DFT results

Formula	Space group	Method	Result	lab value
fluorite-type PrH2	-	HSE06+D3	a-axis length 5.469 Å	a = 5.518 Å
TaCl5	C2/m	GGA-PBE	volume per atom 36.1 Å3/atom	volume = 26.38 Å³/atom (193 K, diffraction)